* rutile manganese(II) fluoride (P4_2/mnm): revPBE+D3 (remark: D3 may have made this false) highest vibrational frequency at Γ including longitudinal-transverse optical splitting 466 cm⁻¹
* Ag5CsTe3 (P4_2/mnm): PBE0 computed Eg (direct) 1.35 eV
* orthorhombic chromium arsenide: HSE mean atomic volume 17 Å³ per atom; vs experiment: volume = 15.57 Å³/atom (diffraction)
* alpha-zinc phosphide, on the r2SCAN structure: mTASK computed Eg (direct) 1.04 eV; vs experiment: band gap = 1.51 eV (300 K)